Calculated properties

With DFT (r2SCAN), we obtain for GeMgSc [P-62m, hexagonal] a largest site-resolved magnetic moment of 0.44 μB, a net magnetization of 0.19 T, an absolute DOS spin polarization at EF of 42 % and a lowest energy among non-FM spin configurations, referenced to FM of 35 meV per magnetic atom. Calculations on α-CoI2 [P-3m1] with r2SCAN+U yield a V/N of 33 Å³/atom. Calculations on Sc2FeZn [P4/mmm] with DFT (r2SCAN) yield a V/N of 18 Å³/atom. With DFT (r2SCAN), we obtain for AsRb [P212121, orthorhombic] an electronic dielectric permittivity εel (r2SCAN meta-GGA) of 6.43. With r2SCAN+U, we obtain for Ba3AgCoFeO8 [P3m1] (remark: the magnetic order is undecided) a largest site-resolved magnetic moment of 3.26 μB, a net magnetization of 0.43 T and a lowest energy among non-FM spin configurations, referenced to FM of 1 meV per magnetic atom. Calculations on CrO6Sr2W [C2/m, monoclinic] with r2SCAN+U yield a net magnetic moment μ of 0.0 μB/atom. Calculations on 1T-niobium diselenide [P-3m1, trigonal] with r2SCAN+rVV10 yield a ΔEf of -1.0 eV per atom. In the lab, CsBePO4 (Pnma) shows a volume of 14.15 Å³/atom (diffraction). Calculations on CsBePO4 (cesium beryllium phosphate) [F-43m, cubic] with DFT (r2SCAN) yield a V/N of 14 Å³/atom. Calculations on PbRbSb [Imm2, orthorhombic] with r2SCAN+rVV10 (remark: without LO-TO splitting) yield a top zone-centre optical mode of 162 1/cm. Calculations on Ca2HfO4 [P21/c, monoclinic] with an optimally tuned hybrid with spin-orbit coupling yield a calculated band gap of 7.0 eV. With r2SCAN+rVV10, we obtain for Cu2IO6 [C2/c] a net magnetic moment μ of 0.1 μB/atom. With DFT (r2SCAN), we obtain for Heusler Fe2TiSn [Fm-3m] a volumetric mass density of 8.01 g/cc, a crystal binding energy relative to isolated atoms of 4.43 eV per atom and an electronic DOS g(EF) of 0.552 per eV per atom. Calculations on antiperovskite Sc3InN [Pm-3m] with DFT (PBE) yield a volumetric mass density of 4.90 g/cc, an energy relative to competing phases of -130 meV per atom, a crystal binding energy relative to isolated atoms of 5.11 eV per atom and an electronic DOS g(EF) of 0.49 per eV per atom. Calculations on Ba2NO3Ta [I4mm, tetragonal] with r2SCAN+rVV10 yield a volumetric mass density of 7.59 g/cc, an energy relative to competing phases of 81 meV per atom and a crystal binding energy relative to isolated atoms of 6.47 eV per atom. Experiment gives B2MnO6Sn (R-3) a saturation moment per atom of 0.502 μB (powder, in a saturating field, 1.8 K, saturation magnetization in fields up to 14 T). With PBE+U, we obtain for dolomite-type B2MnO6Sn a largest site-resolved magnetic moment of 4.34 μB, a net magnetization of 0.00 T and a lowest energy among non-FM spin configurations, referenced to FM of -1 meV per magnetic atom. Calculations on NiTcO3 [R-3] with PBE+U yield a ΔEf of -1.5 eV per atom. Experiment gives Ba3O9Tm4 (R3) a volume of 16.51 Å³/atom (diffraction). With hybrid DFT (HSE06), we obtain for Ba3O9Tm4 [R3, rhombohedral] a V/N of 16 Å³/atom. Calculations on FeGeNaO4 [Pc, monoclinic] with r2SCAN+U yield a ΔEf of -1.9 eV per atom. Calculations on As2PSi3 [Amm2, orthorhombic] with HISS yield a calculated Eg (HISS) of 2.28 eV and a calculated HISS minimum direct gap minus fundamental gap of 0.09 eV. With DFT (r2SCAN), we obtain for Cu4F12Rb3 [I4mm, tetragonal] (remark: the magnetic order is undecided) a net magnetic moment μ of 0.3 μB/atom. Measurements on SnSe (Pnma) find a formation enthalpy of -21.7 kcal/mol (298 K, hot-zone calorimetry). With DFT (r2SCAN), we obtain for orthorhombic tin selenide [Pnma, orthorhombic] a ΔEf of -0.5 eV per atom. With DFT (r2SCAN), we obtain for Al2LiSc3 [P4/nmm, tetragonal] a largest site-resolved magnetic moment of 0.12 μB, a net magnetization of 0.02 T, an absolute DOS spin polarization at EF of 21 % and a lowest energy among non-FM spin configurations, referenced to FM of 2 meV per magnetic atom. Calculations on AlIr3Y2 [R-3m, rhombohedral] with DFT (r2SCAN) yield a ΔEf of -1.0 eV per atom. Calculations on EuOs2Si2 [I4/mmm, tetragonal] with DFT (r2SCAN) yield a largest site-resolved magnetic moment of 6.69 μB, a net magnetization of 0.93 T, an absolute DOS spin polarization at EF of 38 % and a lowest energy among non-FM spin configurations, referenced to FM of 22 meV per magnetic atom. Calculations on NaFe3O6 [R3] with DFT (r2SCAN) yield a ΔEf of -1.5 eV per atom. With DFT (r2SCAN), we obtain for L12 TaCo3 [Pm-3m] a ΔEf of -0.1 eV per atom. In the lab, Cu2GeHgS4 (I-42m) shows a density of 5.5339 g/cm³ (low-temperature tetragonal, calculated from X-ray cell). With DFT (PBE), we obtain for stannite Cu2GeHgS4 [I-42m, tetragonal] a volumetric mass density of 5.34 g/cc, an energy relative to competing phases of 0 meV per atom, a crystal binding energy relative to isolated atoms of 3.19 eV per atom and an electronic DOS g(EF) of 0.00 per eV per atom. With r2SCAN+rVV10, we obtain for LiAuI2 [P-42m] a V/N of 33 Å³/atom. As measured, MoO3 (Pnma) has a volume of 12.69 Å³/atom (diffraction). Calculations on MoO3 (molybdenum trioxide) [P1, triclinic] with r2SCAN+rVV10 yield a V/N of 13 Å³/atom. With DFT (r2SCAN), we obtain for chalcopyrite lithium indium telluride a net magnetic moment μ of 0.0 μB/atom. Calculations on antiperovskite CCo3Zn with DFT (r2SCAN) yield a net magnetization of 0.00 T and a lowest energy among non-FM spin configurations, referenced to FM of -10.2 meV per magnetic atom. Calculations on PdSeO4 (palladium selenate) [C2/c, monoclinic] with hybrid DFT (HSE06) yield a calculated minimum vertical gap between the valence and conduction bands of 3.50 eV, a volumetric mass density of 4.26 g/cc and an energy relative to competing phases of 7 meV per atom.